DFT results

B3LYP run on ZnIn2Se4 [P-42m, tetragonal] finished: computed smallest direct gap = 1.922 eV; vs measured: ZnIn2Se4 (phase not stated): smallest direct gap = 2.0 eV
HISS run on Lu2Cu2SrPbS6 [Amm2, orthorhombic], +0.75% uniaxial strain along [100] finished: computed smallest direct gap = 3.123 eV, hole mass (harmonic mean over directions) = 1.425 m_e
HSE12s run on MgZn2HgS4 [I-4] finished: computed smallest direct gap = 2.716 eV
r²SCAN50 run on K2SiAsP [Ima2], -2.4% uniaxial strain along [001] finished: computed smallest direct gap = 4.556 eV
WC run on Pb2CdBeS4 [P3m1, trigonal] finished: computed smallest direct gap = 1.057 eV
HSE12s run on Sr2Ca4SeTe5 [C2/m, monoclinic], +2% uniaxial strain along [010], other dimensions held finished: computed smallest direct gap = 2.952 eV
HSEsol run on Mg2AsBiO6 [R3, rhombohedral], on the lattice of Mg2ScBiO6 finished: computed smallest direct gap = 3.880 eV, hole mass (harmonic mean over directions) = 2.151 m_e
WC run on CuAlSe2 [P63/mmc] finished: computed smallest direct gap = 1.177 eV; vs measured: CuAlSe2 (I-42d): band gap = 2.72 eV (298 K, direct)
DFT (r2SCAN) run on tetragonal zircon BiVO4 [I41/amd, tetragonal] finished: computed smallest direct gap = 2.848 eV
r²SCAN+D3(BJ) run on Hf4Se5S3 [Pm], Pm order with 54% unlike pairs finished: computed smallest direct gap = 0.867 eV
AM05 run on CBrN [I4mm, tetragonal], at 4 GPa finished: computed smallest direct gap = 4.103 eV
hybrid DFT (HSE06) run on NaBrF6 [R-3m, rhombohedral] finished: computed smallest direct gap = 4.955 eV, hole mass (harmonic mean over directions) = 1.746 m_e
B1WC run on chalcopyrite AgAlS2 [I-42d], +1% biaxial strain in the (100) plane finished: computed smallest direct gap = 3.006 eV; vs measured: unstrained AgAlS2 (I-42d): band gap = 3.13 eV (single crystal, room-temperature gap)
DFT-PBEsol run on Mg4Mo3WN8 [Imm2, orthorhombic], -3% biaxial strain in the (001) plane, other dimensions held finished: computed smallest direct gap = 1.455 eV
DFT-PBEsol run on ZrSi5C6 [P-4m2, tetragonal] finished: computed smallest direct gap = 0.724 eV
PBEsol+D3(BJ) run on Na6AsPS8 [Pm, monoclinic], +2% uniaxial strain along [001] finished: computed smallest direct gap = 2.156 eV
GLLB-SC run on BaScCuSe3 [Cmcm, orthorhombic], +1.5% uniaxial strain along [100] finished: computed smallest direct gap = 2.198 eV
rev-vdW-DF2 run on SiBr4 [C2/c, monoclinic] finished: computed smallest direct gap = 3.870 eV
r²SCAN0 run on CrNiF6 [R-3, rhombohedral], -1% biaxial strain in the (0001) plane finished: computed smallest direct gap = 3.853 eV, largest spin moment on one atom = 1.832 μB, energy relative to the unstrained cell = 0.339 meV/atom, mean in-plane stress, positive in tension = -0.481 GPa
RS-DDH run on RbInMo2O8 [P-3m1, trigonal] finished: computed smallest direct gap = 7.357 eV
PBEsol+D3(BJ) run on GaAl3As4 [R3m, rhombohedral] finished: computed smallest direct gap = 1.146 eV; vs measured: Ga0.25Al0.75As (alloy, F-43m): smallest direct gap = 2.42 eV (300 K, Schottky barrier photoresponse)
ωB97X run on Rb5CuBiSb [R3m] finished: computed smallest direct gap = 4.688 eV
HSE12 run on As2SO2 [C2, monoclinic] finished: computed smallest direct gap = 4.308 eV
hybrid DFT (HSE06) run on Ag2SnS2Te [Cmc21, orthorhombic], +1.5% uniaxial strain along [100] finished: computed smallest direct gap = 1.201 eV, energy relative to the unstrained cell = 0.754 meV/atom, uniaxial stress, positive in tension = 0.620 GPa
rVV10 run on C26H10N4 [P-1], at 8 GPa (remark: doubtful: the cell isn't fully relaxed) finished: computed smallest direct gap = 0.319 eV
r²SCANh run on orthorhombic-I ZrO2 [Pbca], -1.6% biaxial strain in the (001) plane finished: computed smallest direct gap = 5.299 eV; vs measured: unstrained ZrO2 (monoclinic, P21/c): smallest direct gap = 5.3 eV (electron energy loss spectroscopy)
HSE06+D3(BJ) run on C2H4N2Se2 [P21/c, monoclinic] finished: computed smallest direct gap = 2.668 eV, hole mass (harmonic mean over directions) = 1.234 m_e
DFT-PBEsol run on BaCa3O4 [Cmmm, orthorhombic] finished: computed smallest direct gap = 2.703 eV
DFT-PBEsol run on Sr4MgZnSb4 [Cm, monoclinic], -0.75% biaxial strain in the (001) plane finished: computed smallest direct gap = 0.770 eV
HSE06+D3(BJ) run on C2N4O4S3 [C2/c, monoclinic] finished: computed smallest direct gap = 2.815 eV, hole mass (harmonic mean over directions) = 3.300 m_e
hybrid DFT (HSE06) run on HfO2 [P42/nmc, tetragonal], +3% shear strain between [001] and [110] finished: computed smallest direct gap = 6.476 eV, energy relative to the unstrained cell = 0.707 meV/atom, shear stress = 0.701 GPa; vs measured: unstrained HfO2 (monoclinic, P21/c): smallest direct gap = 5.61 eV (powder, 300 K, diffuse reflectance)
B3LYP run on K2AuCuTe2 [C2/m] finished: computed smallest direct gap = 2.770 eV